ordered MgSe0.5S0.5 (Fmm2, no. 42) by DFT (PBEsol) => B0 38 GPa
PtCo2Ir (R-3m, no. 166) by PET-OMat-S (machine-learned potential) => B0 185 GPa
TiHf3Sr4O11 (Pm, no. 6) by HSE06 hybrid DFT (remark: doubtful: it includes the strain energy of another functional's geometry) => formation energy per atom -3.24 eV/atom
CdBeSe2 (Pmn21, no. 31) by DFT (PBEsol) => me* 0.15 m_0
Co4PdNi (P3m1), (11-20) surface, 7.6 Å film by EAM (force field) => surface energy 2.01 J m⁻²
Zn4Pt5Zr(1 1 0) slab (P4/mmm, no. 123), d_slab = 6.1 Å by r2SCAN meta-GGA (remark: doubtful) => average DOS within approximately ±0.2 eV of the Fermi level 0.314 states/eV per atom
HgAl2Se2Te2 (C2) by HSE06 hybrid DFT => lattice constant a 8.398 Å, unit cell dimension b 11.27 Å, c-axis lattice parameter 6.009 Å, ρ 5.362 g/cm³, average nearest-neighbor distance 2.517 Å, mean nearest-neighbour (NN) distance of aluminum for a coordination number of 4 2.515 Å
Mg2SiO4 (P-3m1, no. 164), Nb-on-Si substitution, 1 out of 6 by HSE06 hybrid DFT => calculated widest DOS gap near the Fermi level EF 4.134 eV, calculated energy gap between occupied and unoccupied states 1.795 eV, total magnetic moment per cell 1 μ_B, maximum spin magnetic moment on a single atom 0.762 μ_B [experimental value: undoped Mg2SiO4 (Pnma): optical gap 8.4 eV (optical absorption and reflectivity)]
CuAgIrY3Mg3 (P3, no. 143), neutral Cu antisite on the Mg site, 27-atom host supercell by HSE06 hybrid DFT => average DOS within approximately ±0.4 eV of the Fermi level 0.622 states/eV per atom
SrBa2B2O6 (C2/m, no. 12) by HSE06 hybrid DFT => shortest interatomic distance 1.374 Å
SnAg2BaS2Se2(1 0 0) slab (C2, no. 5), d_slab = 12.3 Å by r2SCAN+SOC => electron affinity χ 3.93 eV
BiScSb2Se6 (Cm, no. 8), ultrathin sheet, 2 monolayers by r2SCAN+D3(BJ) => cleaving energy 0.35 J m⁻²